## (11-20)-oriented ordered Cd0.2Hg0.8Te surface (R3m), 9.2 Å thick
PBEsol results
mean distance to the closest neighbouring atom: 2.768 Å
distance between the top and bottom atomic planes of the slab: 7.471 Å
minimum distance between any two atoms: 2.758 Å

## Cd2HgSeTe2 (P3m1), (11-20) surface, 6.7 Å film
PBE results
E_vac − E_VBM: 5.19 eV

## W3MoSi8 (P2/m)
PBEsol results
DOS near EF (about ±0.4 eV): 0.128 states/eV per atom

## S4Se2TaY (Pm)
PBE+D3(BJ) results
DOS near EF (about ±0.4 eV): 0.216 states/eV per atom
YTaS6–YTaSe6 mixing energy (Pm endmembers as reference): 13.49 meV atom⁻¹

## Li2NbO6Ta (R3)
HSE06@PBE results
calculated electronic band gap: 5.44 eV

## Cs2PdPt2Se4 (Fmmm), (110) surface, 5.7 Å film
r²SCAN results
mean distance to the closest neighbouring atom: 2.658 Å
minimum distance between any two atoms: 2.329 Å

## ThO2 (I4/mmm), Cl substituting for O, under -2% of biaxial strain in the (001) plane, 1 in 16
SevenNet-l3i5 (machine-learned potential) results
substitutional energy: 6.28 eV

## 2H-tungsten disulfide (P6_3/mmc), 2D form, 1L
HSE06@PBE results
electron affinity (EA): 3.46 eV
experiment: WS2 (R3m): electron affinity = 3.62 eV (film, 1 layer, inverse photoemission with UPS)

## B2NP (Cm), substitutional S impurity at the N site (site 2 of 3), substitution level 1/6
LAK results
remark: doubtful: it includes the strain energy of another functional's geometry
substitutional energy: 2.44 eV

## (010)-oriented CoHfNiY surface (Pmc2_1), 10.3 Å thick
PBE results
calculated electronic band gap: 0.00 eV

## monoclinic silver carbonate, neutral Ag vacancy, 36-atom supercell, referenced to the pure elements
PBEsol results
E_f: -0.03 eV

## zinc-blende indium arsenide (F-43m)
optB88-vdW results
atomic volume: 30.0 A^3/atom
experiment: volume = 27.79 Å³/atom (diffraction)

## HfSnPtSe6 (P3m1), neutral Se vacancy (site 4 of 6), 36-atom cell
PBE+D3(BJ) results
average outward displacement of the defect's nearest neighbors: 0.068 Å
maximum change in position of a host atom: 0.068 Å

## ordered WSe1.5Te0.5 (P3m1), substitutional Mo impurity at the W site (next to 6 Se), substitution level 1/8
HSE06@PBE results
calculated widest band gap in the vicinity of the Fermi level: 1.284 eV
calculated E_LUMO − E_HOMO: 1.284 eV

## (11-20)-oriented Al3AsGa2Sb4 surface (R3m), 8.7 Å thick
PBEsol+D3(BJ) results
E_vac − E_VBM: 4.73 eV

## cesium iodide (Fm-3m), neutral I vacancy, Cs-rich limit, 32-atom supercell
PBEsol+D3(BJ) results
remark: doubtful: it includes the strain energy of another functional's geometry
E_f: 0.38 eV

## Bi3Sb3Se4Te5, neutral Se vacancy (next to 2 Bi and 4 Sb) in a sheet, 30-atom simulation cell
LDA results
remark: doubtful
WF: 4.53 eV

## (001)-oriented rock-salt scandium antimonide surface (Fm-3m), 14.7 Å thick
PBE results
mean distance to the closest neighbouring atom: 2.898 Å
distance between the top and bottom atomic planes of the slab: 12.03 Å
minimum distance between any two atoms: 2.839 Å

## (100)-oriented AgCoV surface (Imm2), 7.4 Å thick
LDA results
remark: doubtful
WF: 4.47 eV

## ordered W0.5Mo0.5S2, 2D form
HSE06 results
calculated widest band gap in the vicinity of the Fermi level: 2.286 eV
calculated E_LUMO − E_HOMO: 2.286 eV

## (001)-oriented CrB-type calcium monosilicide surface (Cmcm), 9.7 Å thick
PBE+D3(BJ) results
WF: 3.32 eV

## (100)-oriented lithium thiophosphate surface (I-42m), 5.6 Å thick
LDA results
electron affinity (EA): 3.07 eV

## Al3As2Sb (P3m1), Be substituting for Al (next to 4 As), 16.7% Be
PBEsol results
calculated E_LUMO − E_HOMO: 0.000 eV

## IrPtGeSi (Pmc21), neutral Pt vacancy, 32-atom cell, from the pure elements
PBEsol results
E_f: 2.31 eV

## (110)-oriented AgIO4 surface (I-42m), 14.7 Å thick
PBE results
surface energy: 0.06 J/m²

## BiSb3Te6 (Pm), 2D form, 1L
RPBE+D3 results
E_vac − E_VBM: 4.97 eV

## Ge3Si2Sn (P3m1), substitutional Fe impurity at the Sn site, substitution level 1/4
LDA results
DOS near EF (about ±0.4 eV): 0.269 states/eV per atom
spin polarization near EF: -15.91 %
total spin moment per cell: 1.84 Bohr magnetons
max. atomic spin moment ms: 1.547 Bohr magnetons

## (10-10)-oriented CuNb surface (P6_3/mmc), 6.9 Å thick
PBEsol results
DOS near EF (about ±0.2 eV): 0.561 states/eV per atom

## (11-20)-oriented wurtzite cadmium telluride surface (P6_3mc), 9.3 Å thick
HSE06@PBE results
E_vac − E_VBM: 5.87 eV
experiment: CdTe (F-43m): ionisation energy = 5.8 eV

## (100)-oriented α-dicobalt silicide surface, 9.8 Å thick
r²SCAN results
DOS near EF (about ±0.2 eV): 0.641 states/eV per atom
spin polarization near EF: -49.77 %
max. atomic spin moment ms: 1.740 Bohr magnetons

## Li3Sb (Fm-3m), neutral Sb vacancy, 32-atom cell
PBE results
remark: doubtful: the moment doesn't fit the electron count, so bands are partly filled on this k-mesh
total spin moment per cell: 0.852 Bohr magnetons
max. atomic spin moment ms: 0.011 Bohr magnetons

## tetragonal LaOCl (P4/nmm), (100) surface, 8.3 Å film
PBE+D3(BJ) results
calculated electronic band gap: 4.29 eV